Computed values

[r2SCAN] Mg2ZnO3 [P21/m], (100) surface, 5.1 Å film: electron affinity = 5.2 eV
[HSE06+D3(BJ)] In2GaAlN4 [Pm], neutral Ga vacancy, 32-atom cell: total spin magnetic moment of the cell = 3 μ_B, maximum local spin moment = 0.538 μ_B
[PBEsol] hexagonal ReRuB4 [P-6m2], point defect Mn_{Ru}, 1/4 substitution: energy of substitution = -0.2 eV
[PBE] AlB2-type MnB2 [P6/mmm], point defect Ti_{Mn}, 1/8 substitution: unit-cell parameter a = 2.995 angstrom, unit-cell edge length c = 3.006 angstrom, average distance from the dopant site to its 12 nearest neighbors = 2.308 angstrom, volume change per atom = 1.520 %
[HSE06@PBE] monoclinic In2Ge2O7(110), t_film = 15.9 Å: ionization energy = 8.8 eV
[PBEsol] cubic Zn4HfSnO8 [F-43m] (remark: doubtful): reciprocal of the direction-averaged inverse hole effective mass = 1.812 mₑ
[MEAM (force field)] cubic Si5C3 [P-43m]: volume per atom = 13 A^3/atom
[PBE] orthorhombic W2MoSi6(001) [Immm], t_film = 4.8 Å: mean nearest-neighbour (NN) spacing = 2.556 angstrom, slab thickness d between the centres of the outermost atoms = 3.141 angstrom, closest atom–atom distance = 2.551 angstrom
[optB88-vdW] hexagonal BaCoO3: DOS within ~0.4 eV of EF = 0.458 states/eV per atom, spin polarization near the Fermi level = -69.64 %, maximum local spin moment = 0.778 μ_B [measured: ordered moment = 0.53 μB (for Co, by neutron diffraction, on a powder)]
[LDA] monoclinic Ge5SiP6 [Cm], 2D sheet, 2-layer slab: ionization energy = 5.1 eV
[LDA] cubic LiRuGa2 [Fm-3m]: theoretical energy band gap = 0.0 eV
[LDA] tetragonal La3Si2 [P4/mbm], point defect Ge_{Si}, 1/12 substitution: DOS within ~0.4 eV of EF = 1.026 states/eV per atom